Calculated properties

- Ti2WMoAl12 intermetallic (I4/mmm, no. 139), at a pressure of 3 GPa: PBE density of states within about 0.4 eV of the Fermi level 0.327 states/eV per atom
- SrHfNi2Sb2 (R3m), -2% uniaxial strain along [1-100]: PBEsol mean transverse strain 0.774 %
- InGa3Se3S (P3m1), +1.5% uniaxial strain along [1-100]: vdW-DF2 energy relative to the unstrained cell 1.149 meV/atom, uniaxial stress, positive in tension 0.825 GPa
- fluorite-type SrF2, biaxially strained by -0.8% in the (110) plane: PBE+D3(BJ) mean electron mass 0.51 electron masses
- rubidium copper telluride RbCuTe (P4/nmm, no. 129), biaxially strained by +1% in the (001) plane: r²SCAN+D3(BJ) energy relative to the unstrained cell 0.724 meV/atom, mean in-plane stress, positive in tension 0.464 GPa
- lithium silver copper phosphide Li4AgCuP2 (R3m, no. 160): PET-MAD-S 1.6 (machine-learned potential) lowest optical phonon at the zone centre (negative if imaginary) 64.19 cm⁻¹
- Si4GeCSn2 (Cm): MACE-MPA-0 (machine-learned potential) volume 21.2 Å³ per atom
- ScAl5N6 (C2/m), +2% uniaxial strain along [010]: PBEsol volume 8.9 Å³ per atom
- laurionite (HPbOCl), strained +4.5% in shear between [001] and [010]: rev-vdW-DF2 mean electron mass 0.85 electron masses
- indium gallium aluminum oxide In2GaAlO6 (R3, no. 146), ε = +3% along [0001], all other strain components zero: PBE energy relative to the unstrained cell 6.507 meV/atom, uniaxial stress, positive in tension 6.615 GPa
- BeZnSTe (Cm), -0.8% biaxial strain in the (001) plane: r²SCAN (remark: doubtful) hole mass (harmonic mean over directions) 0.338 m_e
- titanium nitride TiN, biaxially strained by +1% in the (001) plane: GFN1-xTB (tight binding) volume 9.3 Å³ per atom [expt.: unstrained TiN (Fm-3m): volume 9.51 Å³/atom (diffraction)]
- aluminum gallium tungsten oxide Al3Ga3WO12 (R3, no. 146), at a pressure of 3 GPa: LDA volume 9.2 Å³ per atom
- Li2CdSiO4 (C222_1, no. 20): PBE (remark: doubtful) hole mass (harmonic mean over directions) 2.735 m_e
- VCoSi (Amm2): PET-MAD-S 1.6 (machine-learned potential) volume 11.5 Å³ per atom [expt.: VCoSi (Pnma): volume 12.23 Å³/atom (293 K, diffraction)]
- D022 NbPd3 (I4/mmm, no. 139), biaxially strained by -1.6% in the (100) plane: PBE calculated band gap 0.00 eV
- BaFe2TiO6 (P4/mmm), on the lattice of BaFe2ZrO6: PBEsol (remark: doubtful) mean distance to the nearest neighbour 2.007 Å, mean distance from the Ti site to its 12 nearest neighbours 2.518 Å
- Pb2BiPS6 (C2/m, no. 12): PET-OMat-S (machine-learned potential) lowest optical phonon at the zone centre (negative if imaginary) -92.62 cm⁻¹
- fcc Co, biaxially strained by +1.2% in the (001) plane: PW91 density of states within about 0.2 eV of the Fermi level 1.204 states/eV per atom, mean Fermi velocity 3.671 10⁵ m/s, spin polarisation near the Fermi level -74.09 %, largest spin moment on one atom 1.737 μB [expt.: Co (cubic close-packed (fcc), nanocrystalline, Fm-3m): ordered moment 1.8 μB (film, 21.6 nm, for Co, 300 K, SQUID magnetometry)]
- SnSi4CGe4 (Cm, no. 8): r²SCAN energy of formation 0.20 eV per atom
- lanthanum gold cobalt antimonide La2AuCoSb4 (P-4m2, no. 115), biaxially strained by -0.75% in the (001) plane: LDA strain normal to the (001) plane 0.985 %
- hafnium molybdenum selenide Hf4MoSe10, 2D sheet: LDA work function 5.61 eV
- K4Ag2AsBi (Amm2), +1.5% biaxial strain in the (001) plane: HSE06@PBE calculated band gap 1.57 eV
- ordered Mg0.125Zn0.875Te (Pm, no. 6): PBEsol calculated smallest direct gap 1.274 eV